4H-tin(IV) sulfide, two-dimensional structure, 3 layers / PBE+D3(BJ) / mean distance to the nearest neighbour 2.583 Å / height between the outermost atoms 14.66 Å / mean spacing of the layers 5.845 Å
indium(III) phosphide (InP) (I-4m2) / HSE03 / theoretical band gap 1.0 eV; vs measured: InP (zincblende, F-43m): band gap 1.34 eV (300 K, direct)
(100)-oriented ordered In0.8Ga0.2As surface (Imm2), 4.3 Å film / CHGNet 0.3.0 (machine-learned potential) / surface energy 0.2 J/m2
(100)-oriented LaMnRuSi2 surface (I-4m2), 6.1 Å film / DFT (PBEsol) / density of states within about 0.2 eV of the Fermi level 0.624 states/eV per atom / spin polarisation near the Fermi level -0.88 % / largest spin moment on one atom 3.090 μB
Mg3LiAu2 (P-3m1) / r2SCAN meta-GGA (remark: doubtful: it includes the strain energy of another functional's geometry) / formation energy -0.6 eV/atom
(11-20)-oriented HfZrTiN3 surface (P3m1), 7.8 Å film / SevenNet-0 (machine-learned potential) / surface energy 2.2 J/m2
Ba2LiOsO6 (Fm-3m), (110) surface, 8.6 Å film / DFT (PBEsol) / surface energy 0.7 J/m2
AlCu (C2/m), neutral antisite aluminum on the copper sublattice (Al_Cu), 36-atom cell / DFT (PBE) / mean outward shift of the defect site's first shell of neighbours 0.019 Å / largest shift of a host atom 0.070 Å
β-Y2Si2O7 (C2/m), (110) surface, 16.1 Å film / DFT-LDA / electron affinity 2.5 eV
lanthanum copper oxysulfide (LaCuOS) (P4/nmm), (100) slab, 7.9 Å film / DFT (PBEsol) / electron affinity 2.4 eV
TaNbAsP (Imm2) / DFT (PBEsol) / formation energy -0.9 eV/atom
ordered Ga0.5Al0.5N (P4/mmm), neutral vacancy on the gallium sublattice (V_Ga), under +0.8% of biaxial strain in the (001) plane, 32-atom cell / r²SCAN+D3(BJ) / theoretical gap between filled and empty levels 0.000 eV
(110)-oriented ordered W0.2Mo0.8 surface (I4/m), 9.9 Å film / DFT-LDA / surface energy 3.6 J/m2
InAl3C3 (P-6m2), lead dopant on an indium site (Pb_In), 1 in 4 / DFT (PBE) / substitution energy 0.7 eV
(10-10)-oriented CdMn3Te4 surface (P-3m1), 7.3 Å film / RPBE (remark: not the ground state) / density of states within about 0.2 eV of the Fermi level 0.620 states/eV per atom / spin polarisation near the Fermi level 15.61 % / largest spin moment on one atom 4.186 μB
NbSbO5 (Cc), neutral vacancy on the niobium sublattice (V_Nb), 28-atom cell / DFT (PBE) / mean outward shift of the defect site's first shell of neighbours 0.172 Å / largest shift of a host atom 0.682 Å
Co2CSe (Pmn21) / DFT (PBE) / volume 12 Å³/atom
(010)-oriented NbW2MoSi8 surface (Cmmm), 4.0 Å film / DFT (PBE) / work function 4.5 eV
Zn2Mn3O8 (P63mc) / DFT (PBEsol) / largest spin moment on one atom 2.399 μB
Sb4S3Te2Se (Pm) / MACE-MPA-0+D3(BJ) (machine-learned potential) / bulk modulus 26 GPa
α-quartz GeO2 (P3221), (0001) surface, 7.6 Å film / DFT (PBEsol) / theoretical smallest direct gap 2.868 eV; vs measured: bulk GeO2 (hexagonal, quartz type, P3121): band gap 6.6 eV
(001)-oriented MgPb surface (C2/m), 5.4 Å film / RPBE / work function 3.9 eV
LiIr (P-6m2) / DFT-LDA / volume 13 Å³/atom; vs measured: volume 13.36 Å³/atom (diffraction)
SrVN2 (P21/c), (010) surface, 3.7 Å film / MS2 (remark: doubtful: it includes the strain energy of another functional's geometry) / surface energy 1.0 J/m2